With DFT-r2SCAN, we obtain for trigonal ZnZrSe2S (P-3m1, no. 164) a mean atomic volume of 24.7 Å³/atom.

Calculations on orthorhombic Ag16Hg7AlRuSi7O32 (Cmm2, no. 35) with DFT-r2SCAN yield a density ρ of 7.21 g/cm^3, an energy above the convex hull of competing phases of 120 meV atom⁻¹ and a cohesive energy per atom of 4.07 eV per atom.

With DFT-r2SCAN, we obtain for orthorhombic WNi9Pt2 (Immm, no. 71) a density ρ of 12.88 g/cm^3, an energy above the convex hull of competing phases of 43 meV atom⁻¹, a cohesive energy per atom of 5.15 eV per atom and a N(E_F) of 1.03 per eV per atom.

With DFT-HSE06, we obtain for orthorhombic ordered Mg0.75Cd0.25S (Pmn2_1, no. 31) a theoretical minimum direct band gap of 3.93 eV.

Calculations on tetragonal Mg4Zn3O7 (I4/mmm, no. 139) with DFT-r2SCAN yield a ΔE_f of -2.36 eV per atom.

With DFT-r2SCAN, we obtain for TiMnGe (Pnma) a maximum local magnetic moment of 3.25 μ_B, a saturation magnetization of 0.00 T, a magnitude of the spin polarisation of the Fermi-level density of states of 0.00 % and a min(E_non-FM) − E_FM of -48 meV per magnetic atom.

Calculations on triclinic Cu4In3AlSe8 (P1, no. 1) with r2SCAN+rVV10 yield a mean atomic volume of 23.5 Å³/atom.

With r2SCAN+rVV10, we obtain for tetragonal Cu3SiTe4 (I-42m, no. 121) a density ρ of 5.99 g/cm^3, an energy above the convex hull of competing phases of -9 meV atom⁻¹, a cohesive energy per atom of 3.52 eV per atom and a N(E_F) of 0.48 per eV per atom.

Calculations on the (120) surface of NiCuSb2 (Pnnm) (no spin) with DFT-r2SCAN yield a WF of 4.47 eV.

Calculations on rhombohedral LaSb3O6(PO4)2 (R-3m, no. 166) with r2SCAN+rVV10 yield a bulk modulus B_0 of 121 GPa.

With DFT-r2SCAN, we obtain for rhombohedral Gd3BiO6 (R-3m, no. 166) a maximum local magnetic moment of 6.83 μ_B, a saturation magnetization of 0.00 T and a min(E_non-FM) − E_FM of -5 meV per magnetic atom.

Calculations on a (103)-oriented surface of tetragonal Li5NiCu2Sn3 (I-4m2, no. 119) with RPBE (remark: on the second side of (103), next to Ni) yield an activation barrier E_a for H2(ads) dissociation calculated with the RPBE functional of 0.01 eV.

Calculations on wolframite-type GaTaO4 (P2/c) with DFT-r2SCAN yield a density ρ of 8.22 g/cm^3, an energy above the convex hull of competing phases of -15 meV atom⁻¹ and a cohesive energy per atom of 6.38 eV per atom.

With DFT-r2SCAN, we obtain for a (110)-oriented surface of cubic ScMo3 (Fm-3m, no. 225) a WF of 4.18 eV.

With r2SCAN+rVV10, we obtain for CeNi3 (P63/mmc) a density ρ of 9.37 g/cm^3, an energy above the convex hull of competing phases of 83 meV atom⁻¹, a cohesive energy per atom of 5.01 eV per atom and a N(E_F) of 0.24 per eV per atom.

With DFT-r2SCAN, we obtain for CuBe2ScO4 (P-3m1) a mean atomic volume of 9.6 Å³/atom.

Calculations on triclinic Sr16CuHf15O45F3 (P1, no. 1) with the study of doping limits (r2SCAN, against HSE06's band edges) yield a p-type dopability limit above the valence band edge of 0.18 eV and an n-type doping limit below the conduction band minimum of 2.90 eV.

Calculations on SnTa2O6 (P31m) with DFT-r2SCAN yield a mean atomic volume of 14.3 Å³/atom. Experiment gives SnTa2O6 (Cc) a volume of 12.85 Å³/atom (diffraction).

With DFT-r2SCAN, we obtain for Cu2Ni2Mo3O12 (Pnma) a ΔE_f of -1.67 eV per atom.

Calculations on tetragonal LiBaMgGaSiN4 (I-4, no. 82) with r2SCAN+rVV10 yield a magnetic moment per atom of 0.00 μB/atom.

With DFT-r2SCAN, we obtain for cubic Zr3Ni6Si2 (Im-3m, no. 229) (remark: the magnetic order is undecided) a magnetic moment per atom of 0.08 μB/atom.

With DFT-PBEsol, we obtain for Pt5AlSi (P4/mmm) a magnetic moment per atom of 0.00 μB/atom.

Calculations on cubic Pa3Co20B6 (Fm-3m, no. 225) with DFT-r2SCAN yield a ΔE_f of -0.20 eV per atom.

Calculations on orthorhombic potassium ethanedioate (K2C2O4) (Pbam, no. 55) with DFT-HSE06 yield a theoretical minimum direct band gap of 4.39 eV.

With DFT-r2SCAN, we obtain for orthorhombic Sc4Os3In (Cmmm, no. 65) a magnetic moment per atom of 0.00 μB/atom.

Calculations on tetragonal ZrTaGa4 (I-4m2, no. 119) with DFT-r2SCAN yield a mean atomic volume of 16.8 Å³/atom.

With DFT-HSE06, we obtain for orthorhombic CsHfVO5 (Pna2_1, no. 33) a theoretical band-gap energy of 4.40 eV.

Calculations on monoclinic Hf2Ta4C5 (C2/m, no. 12) with DFT-r2SCAN yield a magnetic moment per atom of 0.00 μB/atom.

With HSEsol, we obtain for triclinic Cs6Pb5InBr18 (P-1, no. 2) a density ρ of 4.82 g/cm^3 and an energy above the convex hull of competing phases of 14 meV atom⁻¹.

Calculations on orthorhombic AGS (AgGaS2) (Pna2_1, no. 33) with DFT-HSE06 yield a theoretical band-gap energy of 2.42 eV. In experiments on AgGaS2 (Pna21), the band gap is 2.7 eV (nanostructure, 295 K, optical absorption).

Calculations on rhombohedral Rh5Ge3 (R-3m, no. 166) with DFT-r2SCAN yield a ΔE_f of -0.48 eV per atom.

With DFT-HSE06, we obtain for orthorhombic Be2Zn3Al5As5Te5 (P222_1, no. 17) a theoretical band-gap energy of 2.19 eV.